1. type-I clathrate Ge15P8Te4: DFT-PBEsol ΔEf -0.03 eV atom⁻¹
2. nickel dioxide in No. 62: r2SCAN+rVV10 ΔEf -0.92 eV atom⁻¹
3. AlBi2O12ScSr4 in No. 2: r2SCAN+rVV10 ΔEf -2.65 eV atom⁻¹
4. In3N2Y9 in No. 164: r2SCAN+rVV10 ΔEf -0.94 eV atom⁻¹
5. As32BCd7Mg8MoSn15 in No. 1: r2SCAN+rVV10 ΔEf -0.24 eV atom⁻¹
6. C7Pa2Sc6 in No. 225: DFT-r2SCAN ΔEf -0.63 eV atom⁻¹
7. MoO10TiV2 in No. 4: r2SCAN+U ΔEf -2.37 eV atom⁻¹
8. Bi2Ge3Te6 in No. 166: r2SCAN+D4 ΔEf -0.12 eV atom⁻¹; vs observed: formation enthalpy -266.9 kJ/mol, or -0.2515 eV/atom (powder, 298 K, EMF of concentration cells)